Simulation summary

Task: estimate the r²SCAN+D3(BJ) result for Te (space group C2).
Answer: volume 34.4 Å^3/atom
As measured, Te (P3221) has a volume of 33.77 Å³/atom (diffraction).

Task: estimate the SCAN result for a (110)-oriented surface of Si (H-terminated 3.8 Å slab).
Answer: EA 2.88 eV

Q: What does r²SCAN+D4 give for a (110)-oriented surface of rocksalt CeS (7.9 Å thin film)?
A: The electron work function is 2.31 eV.
As measured, CeS (phase not stated) has a work function of 3.95 eV (1700 K, thermionic emission).

Q: What does PET-MAD-S 1.6 (machine-learned potential) give for a (100)-oriented surface of D023-ZrGa3 (6.0 Å thin film)?
A: The surface formation energy is 1.36 J/m².